First-principles data

orthorhombic Au4NiGa (Cmmm) by PBEsol -> theoretical band gap 0.0 eV
tetragonal LaVMnP2 (I-4m2), lattice fixed to that of SrVMnP2 by PBEsol+DMFT -> theoretical band gap 0.0 eV
trigonal ZnS (P3m1), at a pressure of 4 GPa by optB88-vdW -> theoretical band gap 2.2 eV [observed: ZnS (F-43m) at ambient pressure: band gap = 3.7 eV (295 K, optical transmission)]
monoclinic ScBiO3 (Cc) by B3PW91 -> theoretical band gap 4.2 eV